## BeTe2Zn [Pmn21], [001] axis strained uniaxially by -1.2%
vdW-DF2 results
V/N: 27.8 Å3/atom

## As2Be2LiNa [P-3m1]
PET-OMat-S (machine-learned potential) results
V/N: 17.3 Å3/atom

## ordered MgBr0.5I1.5 [Pm], [010] axis strained uniaxially by +1.5%
rVV10 results
V/N: 33.3 Å3/atom

## AsBaPRh2 [I4mm]
LDA results
V/N: 19.6 Å3/atom

## CaLa2AlO [P4/mmm]
LAK results
V/N: 25.5 Å3/atom

## Mg3Pt2Au [P4/mmm], -0.75% biaxial strain in the (110) plane
PET-OMAD-S (machine-learned potential) results
V/N: 15.8 Å3/atom

## AgBiS4Sn [Imma]
LDA results
V/N: 23.4 Å3/atom

## As4Ga3In2Sb [R3m], +1% (0001) biaxial strain
PET-OMAD-S (machine-learned potential) results
V/N: 26.4 Å3/atom

## PtTe [R-3m], -0.8% (0001) biaxial strain
r²SCAN+D3(BJ) results
V/N: 22.7 Å3/atom
experiment: unstrained PtTe (R-3m): volume = 22.65 Å³/atom (diffraction)

## Ba3La [Fm-3m]
r²SCAN results
V/N: 55.2 Å3/atom

## Al3TaTi2 [Pmmm]
MACE-MPA-0 (machine-learned potential) results
V/N: 16.3 Å3/atom

## Pd3Rh [Pm-3m]
r²SCAN results
V/N: 14.6 Å3/atom

## PbBiVO5 [P-1], at 10 GPa
PBEsol results
V/N: 13.2 Å3/atom

## Sc2RuZn2 [I4/mmm]
rev-vdW-DF2 results
V/N: 16.9 Å3/atom

## AsGa2In2P2Sb [P2], P = 0.5 GPa
PBEsol results
V/N: 25.2 Å3/atom

## CuGaIrPd [F-43m], P = 5 GPa
HSE12s results
V/N: 13.1 Å3/atom

## Au3In [Pm-3m]
LDA results
V/N: 17.6 Å3/atom
experiment: Au3In (Pmmn): volume = 17.98 Å³/atom (diffraction)

## Al2Nb3 [P4/mbm]
PBEsol results
V/N: 16.8 Å3/atom

## TlSiTe3 [P-31m]
LDA results
V/N: 29.3 Å3/atom

## AsAuSr [Cmcm]
r²SCAN results
V/N: 24.8 Å3/atom

## Ac2Cl2SSe [P-4m2]
r²SCAN results
V/N: 30.4 Å3/atom

## CuAg2O [C2/m]
MACE-MPA-0 (machine-learned potential) results
V/N: 14.1 Å3/atom

## Ba2CaNa3P2Sb [Amm2]
r²SCAN+D4 results
V/N: 28.2 Å3/atom

## Cd6HfO8 [Fm-3m]
r²SCAN+D3(BJ) results
V/N: 13.6 Å3/atom